Calculated properties

Task: estimate the TASK result for rhombohedral Mg3N2 (magnesium nitride) [R-3c].
Answer: calculated Eg^dir 2.700 eV
When Mg3N2 (anti-bixbyite, Ia-3) is measured, the band gap is 2.8 eV.

Task: estimate the evGW0@r²SCAN result for monoclinic In2Si2O7 (indium disilicate) [C2/m] (-2.4% strain along the [010] axis, no transverse cell relaxation).
Answer: calculated Eg^dir 5.920 eV

Q: What does r²SCANh give for rhombohedral Mg2CdZnO4 [R-3m] (P = 10 GPa)?
A: The calculated Eg^dir is 3.530 eV.

Q: What does DFT-HSE06 give for trigonal SnS (tin monosulfide) [P3m1] ((0001) in-plane biaxial strain of +0.75%)?
A: The calculated Eg^dir is 1.719 eV.
Experimentally, unstrained SnS (alpha-SnS, orthorhombic Pnma) has a smallest direct gap of 1.3 eV (single crystal, 300 K, spectroscopic ellipsometry).

Task: estimate the DFT-HSE06 result for triclinic ordered Sn0.25Ge0.75O [P1] ((001) in-plane biaxial strain of +2.25%).
Answer: calculated Eg^dir 2.314 eV

Q: What does DFT-r2SCAN give for Al5P3Sb2 [R3m] (-3% biaxial strain in the (10-10) plane) (remark: doubtful: the gap is so narrow that the bands may be crossed or inverted)?
A: The calculated Eg^dir is 0.569 eV.

Task: estimate the DFT-PBEsol result for trigonal CsCdBiBr6 [P312].
Answer: calculated Eg^dir 3.537 eV

Q: What does DD-r²SCANH give for rhombohedral Sc2In2AlN5 [R3m] (P = 8 GPa)?
A: The calculated Eg^dir is 3.888 eV.